Computed values

crystal	space group	case	measured	method	remark	result
PbSi5Ge6	C222, No. 21	-	-	GFN1-xTB (tight binding)	doubtful: the gap is so narrow that the bands may be inverted	directional harmonic mean hole mass ⟨1/m_h*⟩⁻¹ 0.158 m_e
yttrium hexaboride (YB6)	Pm-3m, No. 221	-	-	AM05	-	theoretical E_g 0.00 eV
ordered SnS1.5Se0.5	P-1, No. 2	-	-	HSE06+D3	-	theoretical E_g 1.80 eV
rubidium chromium telluride (Rb3CrTe4)	I-43m, No. 217	-1.5% isotropic strain within the (001) plane	-	WC	-	net spin moment 0.13 μB per atom
calcium tin telluride (Ca2SnTe3)	P-3m1, No. 164	-	-	MACE-MPA-0 (machine-learned potential)	-	mean atomic volume 33.1 Å³ per atom
In3Ga5As8	R3m	R3m order with 12% unlike pairs	-	HSE06	-	theoretical lowest direct bandgap 0.578 eV
ordered Cs3OCl0.5Br0.5	Cmmm, No. 65	-	-	HSE06	-	formation energy -1.34 eV per atom
YZrPt6 intermetallic	P4/mmm, No. 123	-	-	HSE06	-	density of states within about 0.2 eV of the Fermi energy 0.339 states/eV per atom
SrGe3Te4	Pm, No. 6	-	-	HSE06	-	average distance from the Sr site to its 8 nearest neighbors 3.390 Å
Ti3Au3Zn3Al2Ga	P-1, No. 2	-	-	HSE06	-	density of states within about 0.4 eV of the Fermi energy 0.445 states/eV per atom
Ru7Ga3	C2/m	-	-	r2SCAN	-	mean atomic volume 13.7 Å³ per atom
P8TeSe11	P1	-	-	r2SCAN+D3(BJ)	-	mean atomic volume 25.9 Å³ per atom
PbTi2SnO6	Fm-3m	-	-	SevenNet-l3i5 (machine-learned potential)	-	formation energy -2.23 eV per atom
CaPbTeO6	P312, No. 149	in the unit cell of SrPbTeO6	-	MACE-MPA-0 (machine-learned potential)	-	B_0 59 GPa
Ru5Pt2Si2Ge2	P3m1, No. 156	under 5 GPa pressure	-	r2SCAN	-	mean atomic volume 14.5 Å³ per atom
ZrTeSe4	C2/m, No. 12	+3% isotropic strain within the (100) plane	-	v2-sregTM	-	directional harmonic mean hole mass ⟨1/m_h*⟩⁻¹ 0.191 m_e
zinc-blende beryllium sulphide	F-43m, No. 216	-	-	TPSS	-	electron effective mass m* 0.35 m_e
ordered Be2ZnSe2.5Te0.5	P3m1, No. 156	+0.5% isotropic strain within the (0001) plane	-	HSE06	-	strain perpendicular to the (0001) plane -0.201 %
Cs2Na2Mg4Sb3As	I4mm	-	-	HSE06	-	electron effective mass m* 0.18 m_e
ordered AgCl0.5I0.5	P3m1, No. 156	uniaxially strained by +1.5% along [11-20]	-	PBEsol	-	a 4.377 Å; c-axis lattice parameter 7.025 Å; calculated density 5.325 g/cm3; nearest-neighbor distance averaged over all atoms 2.618 Å; minimum distance from Ag to its nearest neighbors 2.553 Å; longest Ag–neighbour distance in the first coordination sphere 2.781 Å
sodium lanthanum zirconium oxide (NaLaZr2O6)	R3, No. 146	-	-	PBEsol	-	calculated density 5.437 g/cm3; nearest-neighbor distance averaged over all atoms 2.127 Å; a 5.728 Å; c-axis lattice parameter 14.20 Å; average distance from the Zr site to its 6 nearest neighbors 2.095 Å
C10O10Mn2	C2/c, No. 15	-	volume = 15.26 Å³/atom (diffraction)	r2SCAN+rVV10	-	mean atomic volume 14.3 Å³ per atom
Mg7Ga intermetallic	P-6m2, No. 187	-	-	r2SCAN	-	B_0 43 GPa
L12 FePt3	Pm-3m	+1.6% biaxial strain in the (001) plane, other dimensions held	-	MEAM (force field)	not the ground state	strain energy 11.90 meV atom⁻¹; avg. in-plane stress (+ = tension) 8.026 GPa
cadmium lead selenide (CdPb3Se4)	I-42m, No. 121	-	-	PBEsol	-	calculated density 6.034 g/cm3; nearest-neighbor distance averaged over all atoms 2.765 Å; a 6.596 Å; c-axis lattice parameter 13.28 Å; average distance from the Pb site to its 4 nearest neighbors 2.935 Å
C4H8N10O8	P-1, No. 2	under 1.5 GPa pressure	-	HSEsol	doubtful	electron effective mass m* 3.88 m_e
HfTiNbSn intermetallic	P4mm, No. 99	-	-	HSE06	-	formation energy -0.29 eV per atom
Li2MnCl4	I-4	-	-	PBEsol	-	lowest zone-center optical phonon frequency (negative if imaginary) 73.64 1/cm
molybdenum osmium telluride (Mo2OsTe4)	P-1, No. 2	-	-	PET-OMat-S (machine-learned potential)	-	formation energy -0.24 eV per atom
Hf2Mn3Ga intermetallic	R-3m, No. 166	under 5 GPa pressure	-	PBEsol	-	theoretical E_g 0.00 eV
LuCuSSe	C2/m, No. 12	-	-	PBEsol	-	formation energy -1.28 eV per atom
BaSrAgSb	F-43m	-	-	HLE17	-	electron effective mass m* 0.21 m_e